[r²SCAN] ZrTa2Ru3 in #123: (ρλ)_c = 9.194 10⁻¹⁶ Ω m²
[r²SCAN] ScIn3AlN5 in #160, +1% uniaxial strain along [1-100]: strain energy = 0.725 meV atom⁻¹, axial stress under uniaxial loading (tensile positive) = 1.632 GPa
[r²SCAN+D3(BJ)] Hf2SnSSe5 in P3m1: formation energy per atom = -1.23 eV/atom
[GGA-PBEsol] B6N5Sb in Pmm2: mean atomic volume = 7.6 Å3/atom
[r²SCAN] wurtzite-derived Zn2PN3, +2% biaxial strain in the (010) plane: ε(0) = 11.0
[TPSSh] lithium hydride in #160: calculated direct band gap = 4.310 eV
[HSE] SrAgIrGe2 in #119: average DOS within approximately ±0.2 eV of the Fermi level = 0.392 states/eV per atom
[GGA-PBEsol] CdZn3Se2Te2 in #8, +1.2% biaxial strain in the (001) plane: frequency of the lowest Γ-point optical mode (negative values denote imaginary frequencies) = 37.93 cm-1
[GGA-PBEsol] Au5Al in #65: mean atomic volume = 16.6 Å3/atom
[r²SCAN] cadmium(II) telluride, -1% biaxial strain in the (110) plane: strain energy = 1.416 meV atom⁻¹, mean biaxial stress (tension positive) = -0.647 GPa
[GGA-PBEsol] SrAl2Te4 in P4/nbm: ε(0) = 11.7
[GGA-PBEsol] Ag2Rh5 in #139, +3% uniaxial strain along [001], other dimensions held (remark: without LO-TO splitting): maximum zone-center phonon frequency (no LO-TO splitting) = 224 cm-1
[PET-OMat-S (machine-learned potential)] corundum-type divanadium trioxide in #167, -2.4% biaxial strain in the (10-10) plane: frequency of the lowest Γ-point optical mode (negative values denote imaginary frequencies) = 214.4 cm-1
[GGA-PBEsol] Zn2SiTe4 in #121: mean atomic volume = 29.3 Å3/atom
[HISS+SOC] Hf2CoCuGe2 in P3m1: average DOS within approximately ±0.2 eV of the Fermi level = 0.171 states/eV per atom
[SevenNet-0 (machine-learned potential)] K2Au2SeS3 in Amm2: mean atomic volume = 26.7 Å3/atom
[GGA-PBEsol] antimony sesquioxide in #14: density ρ = 5.886 g cm⁻³, average nearest-neighbor distance = 2.020 angstrom, a-axis length = 5.527 angstrom, cell parameter along the c axis = 7.401 angstrom, β (conventional cell) = 113.8 degrees [measured: Sb2O3 (orthorhombic (valentinite), Pccn): density 5.67 g/cm³ (298 K)]
[r²SCAN+D3(BJ)] Ca3SnF2 in Cmcm (remark: doubtful): ε(0) = 20.9
[r²SCAN+D3(BJ)] ZrSn3SSe7 in #156: frequency of the lowest Γ-point optical mode (negative values denote imaginary frequencies) = 15.60 cm-1
[HSE] Ca2CdTeO6 in #146: calculated direct band gap = 3.829 eV [measured: Ca2CdTeO6 (P21/c): band gap 3.9 eV (powder, diffuse reflectance)]
[HISS] Cd3S2Te in #44: calculated direct band gap = 1.755 eV
[MS1] FrCs2TaO4 in #121: mean atomic volume = 27.1 Å3/atom
[HSE] Li2Nb2Se3S in #156, +1.5% uniaxial strain along [11-20]: a-axis length = 3.457 angstrom, cell parameter along the c axis = 13.35 angstrom, density ρ = 5.583 g cm⁻³, average nearest-neighbor distance = 2.570 angstrom, shortest Nb–neighbor distance in the first coordination shell = 2.506 angstrom, longest Nb bond length in the first coordination shell = 2.610 angstrom
[r²SCAN] FePtO3 in #148 (remark: not the ground state): magnetic moment = 0.00 Bohr magnetons per atom
[r²SCAN] Co3PtN in #221, -1% biaxial strain in the (001) plane (remark: without LO-TO splitting): maximum zone-center phonon frequency (no LO-TO splitting) = 641 cm-1
[GGA-PBEsol] Sc4Rh4Te3S in P-43m: Hill shear modulus = 47.04 GPa, modulus of elasticity (Hill average) = 125.2 GPa, maximum zone-centre vibrational frequency of the computational cell = 266.8 cm-1, energy relative to the composition-weighted average of ScRhTe and ScRhS in their F-43m forms = 34.87 meV atom⁻¹, Poisson's ratio ν_H in the Hill approximation = 0.332, longitudinal wave velocity of the polycrystalline aggregate = 5.090 km s⁻¹
[HSE] Co2IrSi3 in #123: elastic stiffness c33 = 536.0 GPa, elastic stiffness c44 = 57.07 GPa, Poisson's ratio ν_H in the Hill approximation = 0.369, longitudinal wave velocity of the polycrystalline aggregate = 6.133 km s⁻¹, aggregate shear-wave velocity V_S = 2.792 km s⁻¹, θ_D^el = 419.2 K
[GGA-PBEsol] TiRhZn in P-3m1: incompressibility = 175 GPa
[r²SCAN0] wurtzite magnesium telluride (remark: doubtful: it includes the strain energy of another functional's geometry): E − E_ZB = -1.46 meV atom⁻¹
[r²SCAN+D3(BJ)] Nb2SiGeSe2 in P-4m2: density ρ = 6.622 g cm⁻³, average nearest-neighbor distance = 2.608 angstrom, mean separation ⟨d⟩ between silicon and its 8 closest neighbors = 2.551 angstrom, mean separation ⟨d⟩ between germanium and its 8 closest neighbors = 2.551 angstrom
[r²SCAN] Co2IrZn in #123: magnetic moment = 1.16 Bohr magnetons per atom
[GGA-PBEsol] calcium silicon nitride in #122: orientationally averaged effective hole mass (harmonic average) = 1.272 mₑ, Hill shear modulus = 78.11 GPa, modulus of elasticity (Hill average) = 198.2 GPa, elastic stiffness c11 = 346.7 GPa, elastic stiffness c12 = 72.18 GPa